| formula | symmetry | system | functional | result | lab value |
|---|---|---|---|---|---|
| HfZr3S7Se | P3m1 | at 4.5 GPa | PBE+D3(BJ) | lattice parameter along the a axis 3.565 Å; cell parameter along the c axis 21.94 Å; crystal density 5.195 g/cm^3; average nearest-neighbor distance 2.536 Å; average of the 6 shortest interatomic distances from the Zr site 2.550 Å | - |
| ordered Rb0.5Li0.5F | C2/c, no. 15 | - | PBEsol | lattice parameter along the a axis 5.787 Å; b lattice parameter 11.11 Å; cell parameter along the c axis 7.782 Å; crystal density 3.484 g/cm^3; average nearest-neighbor distance 2.073 Å; conventional unit cell angle β 96.37 degrees | a = 5.83, b = 11.16, c = 7.86 Å (diffraction, on the paper's own axes) |